{"compound": "CdZn3Se2Te2", "space_group": "R3m, rhombohedral", "system": "ε_[11-20] = +0.75%, uniaxial", "method": "WC", "mean atomic volume [Å^3/atom]": 27.1}
{"compound": "CuHfN2", "space_group": "P3m1, trigonal", "method": "r2SCAN+rVV10", "mean atomic volume [Å^3/atom]": 11.6}
{"compound": "kesterite Ag2ZnSnTe4", "method": "SevenNet-l3i5 (machine-learned potential)", "formation energy per atom [eV per atom]": -0.24}
{"compound": "Sc3SeS2", "space_group": "Immm, orthorhombic", "method": "r2SCAN", "N(E) within ~0.2 eV of E_F [states/eV per atom]": 0.531}
{"compound": "PbAl2HfSe6", "space_group": "R-3, rhombohedral", "method": "r2SCAN", "maximum zone-centre phonon frequency ω_max of the modelled cell [cm^-1]": 319.0}
{"compound": "TlAsF4", "space_group": "C2", "method": "PBEsol", "mean atomic volume [Å^3/atom]": 18.9}
{"compound": "Ga2In2N3As", "space_group": "Cm, monoclinic", "method": "HSE06", "mean atomic volume [Å^3/atom]": 16.0}
{"compound": "zinc-blende BeSe", "space_group": "F-43m", "method": "PBEsol", "mean atomic volume [Å^3/atom]": 16.9}
{"compound": "Li3Bi", "space_group": "Immm, orthorhombic", "method": "PET-OMAD-S (machine-learned potential)", "mean atomic volume [Å^3/atom]": 18.4}
{"compound": "Li2Hg2PSb", "space_group": "R3m, rhombohedral", "method": "PBEsol", "N(E) within ~0.2 eV of E_F [states/eV per atom]": 0.096, "Hill shear modulus [GPa]": 22.93, "Hill Young's modulus E_H [GPa]": 59.58, "c11 [GPa]": 79.09, "c12 [GPa]": 36.51, "c13 [GPa]": 30.67}
{"compound": "FeAl3", "space_group": "P42/mnm, tetragonal", "system": "in the FeIn3 lattice", "method": "r2SCAN", "mean nearest-neighbour (NN) spacing [angstrom]": 2.617, "avg. 1NN shell distance (Al site) [angstrom]": 2.645}
{"compound": "CaIn2O4", "space_group": "Fd-3m", "method": "MS0", "theoretical band gap [eV]": 2.45, "expt.": "CaIn2O4 (orthorhombic, Pnma): band gap 3.88 eV (powder, diffuse reflectance)"}
{"compound": "NiAg5", "space_group": "Cmmm, orthorhombic", "system": "ε_biax = -0.75% in the (001) plane", "method": "r2SCAN", "remark": "without LO-TO splitting", "highest Γ-point phonon frequency [cm^-1]": 182}
{"compound": "FrLiHgS2", "space_group": "I-4m2, tetragonal", "method": "r2SCAN", "conduction-band effective mass [m_e]": 0.21}
{"compound": "GaAuBi2", "space_group": "R3m, rhombohedral", "method": "r2SCAN", "N(E) within ~0.2 eV of E_F [states/eV per atom]": 0.510, "mean Fermi speed [10⁵ m/s]": 6.104}
{"compound": "ZnO2", "space_group": "Pa-3", "system": "+2% biaxial strain in the (001) plane", "method": "AM05", "theoretical E_g (direct) [eV]": 2.347}
{"compound": "ZnSnAs2", "space_group": "R3m", "method": "r2SCAN+D3(BJ)", "remark": "doubtful: it includes the strain energy of another functional's geometry", "relative total energy (I-42d phase taken as zero) [meV atom⁻¹]": 42.06}
{"compound": "SOBr2", "space_group": "P21/m", "method": "r2SCAN+D3(BJ)", "remark": "without LO-TO splitting", "highest Γ-point phonon frequency [cm^-1]": 1228}
{"compound": "HfZrS2Se2", "space_group": "Cm, monoclinic", "system": "ε_[010] = +1%, uniaxial", "method": "r2SCAN+D3(BJ)", "strain energy per atom [meV atom⁻¹]": 0.935, "uniaxial normal stress (compression negative) [GPa]": 1.244}
{"compound": "RbTlCuAuI4", "space_group": "C2, monoclinic", "system": "ε_[100] = +0.5%, uniaxial", "method": "HSE12s", "theoretical E_g (direct) [eV]": 3.809, "strain energy per atom [meV atom⁻¹]": 0.048, "uniaxial normal stress (compression negative) [GPa]": 0.080}
{"compound": "YCo2GeAs", "space_group": "Fmm2, orthorhombic", "method": "r2SCAN", "N(E) within ~0.4 eV of E_F [states/eV per atom]": 0.498, "electron spin polarization in an energy window around E_F [%]": -1.63, "maximum zone-centre phonon frequency ω_max of the modelled cell [cm^-1]": 294.9, "largest local spin magnetic moment μ_spin [μ_B]": 0.874}
{"compound": "Cu3AuSn4Sb4", "space_group": "P-43m, cubic", "method": "PBEsol", "bulk modulus K [GPa]": 75}
{"compound": "Sc3CuO6", "space_group": "P-1, triclinic", "system": "(010) plane strained biaxially by +3%, remaining dimensions unchanged", "method": "PBEsol", "remark": "doubtful", "⟨ε_∞⟩": 7.206, "isotropically averaged refractive index n(λ → ∞)": 2.684}
{"compound": "Zn2HgS3", "space_group": "I212121, orthorhombic", "method": "Stillinger-Weber (force field)", "mean atomic volume [Å^3/atom]": 20.3}
{"compound": "Lu2BiAsO8", "space_group": "C2, monoclinic", "system": "ε_biax = +1.2% in the (001) plane", "method": "r2SCAN", "remark": "doubtful: the cells may differ in a second way, such as a distortion that only some of them made, so their differences needn't come from the stated change", "c [angstrom]": 5.186, "ρ_calc [g cm⁻³]": 8.664, "mean nearest-neighbour (NN) spacing [angstrom]": 1.925, "smallest first-neighbour distance of arsenic [angstrom]": 1.705, "distance from As to its farthest first-shell neighbor [angstrom]": 1.722, "lattice strain perpendicular to the (001) planes [%]": -1.444}
{"compound": "SrZnGa2O5", "space_group": "C2", "method": "evGW@r2SCAN", "theoretical band gap [eV]": 4.43}
{"compound": "Nb3MoSi2Ge2", "space_group": "Pmm2, orthorhombic", "method": "WC", "N(E) within ~0.2 eV of E_F [states/eV per atom]": 0.501}
{"compound": "Mn2FeCoAs8", "space_group": "C2/m, monoclinic", "method": "PBEsol", "enthalpy of mixing ΔH_mix from the P2/m end members MnFeAs4 and MnCoAs4 [meV atom⁻¹]": 1.753, "Poisson's ratio (Voigt–Reuss–Hill average)": 0.207, "longitudinal acoustic velocity (polycrystalline average) [km s⁻¹]": 6.056, "transverse sound velocity v_t of the polycrystalline aggregate [km s⁻¹]": 3.681, "Debye temperature (elastic) [K]": 490.8}
{"compound": "Ni3Co4Ge2", "space_group": "P-3m1, trigonal", "method": "r2SCAN", "remark": "doubtful", "formation energy per atom [eV per atom]": -0.04}
{"compound": "MgZn2Ge3", "space_group": "Cmmm, orthorhombic", "method": "r2SCAN", "remark": "without LO-TO splitting", "highest Γ-point phonon frequency [cm^-1]": 218}
{"compound": "BaHgF4", "space_group": "P4/mmm, tetragonal", "method": "PBEsol", "remark": "doubtful", "hole conductivity effective mass (directional harmonic mean) [m_e]": 2.096}
{"compound": "Cs2SrSn2SeS3", "space_group": "Cm, monoclinic", "method": "PET-MAD-S 1.6 (machine-learned potential)", "Hill shear modulus [GPa]": 10.39, "Hill Young's modulus E_H [GPa]": 26.80, "maximum zone-centre phonon frequency ω_max of the modelled cell [cm^-1]": 276.4, "enthalpy of mixing ΔH_mix from the C2/m end members Cs2SrSn2Se4 and Cs2SrSn2S4 [meV atom⁻¹]": -1.089, "Poisson's ratio (Voigt–Reuss–Hill average)": 0.290, "longitudinal acoustic velocity (polycrystalline average) [km s⁻¹]": 2.879}